Calculated properties

Cl3NiRb [P6_3/mmc] | r2SCAN+rVV10 | V/N 24 A^3/atom [measured: volume = 24.74 Å³/atom (diffraction)]
Co4Fe7Si5 [I-42m] | r2SCAN | V/N 11 A^3/atom
K2PtTe [Cmcm] | r2SCAN+rVV10 | V/N 30 A^3/atom
I3La [Pmmn] | r2SCAN | V/N 46 A^3/atom
Cs2MgSiTe4 [I-42m] | r2SCAN+rVV10 | V/N 37 A^3/atom
AsLi2Na [Fm-3m] | r2SCAN+rVV10 | V/N 16 A^3/atom
LaNaS2 [R-3m] | r2SCAN+rVV10 | V/N 26 A^3/atom
Cd2GaLiS4 [I-4] | HSEsol | V/N 22 A^3/atom
AgF6Hg2Na [R3] | r2SCAN | V/N 15 A^3/atom
Cr3FeS6 [R-3] | r2SCAN | V/N 18 A^3/atom
NbO4Rh [Cmcm] | r2SCAN | V/N 11 A^3/atom
FeFrSe2 [C2/c] | r2SCAN+rVV10 | V/N 33 A^3/atom
Fe4Te5Tl [Pmm2] | r2SCAN | V/N 26 A^3/atom
KBi(SeO4)2 [R-3] | r2SCAN | V/N 16 A^3/atom
Ir5PtSc2 [P4/mmm] | r2SCAN | V/N 15 A^3/atom
FO4RbS [P-1] | r2SCAN | V/N 15 A^3/atom